AgAuCu₂Cs₄ [Pmm2]
functional: PBEsol
volume: 38 Å³ per atom

OsMgO₄ [P2/c]
functional: PBEsol
volume: 11 Å³ per atom

ZnGa3N4 [P-43m]
functional: PET-OMAD-S (machine-learned potential)
volume: 11 Å³ per atom

Sn₄Te₅ [I4/m]
functional: HSE06
volume: 33 Å³ per atom

WNi3Cd2 [P4/mmm]
functional: r2SCAN
volume: 14 Å³ per atom

Pt
functional: r2SCAN
volume: 15 Å³ per atom
expt.: volume 15.08 Å³/atom (diffraction)

CuAg₂PSe₄ [I4̄]
functional: SCAN0
volume: 23 Å³ per atom

Mo₃V [P4/mmm]
functional: HSE06
volume: 15 Å³ per atom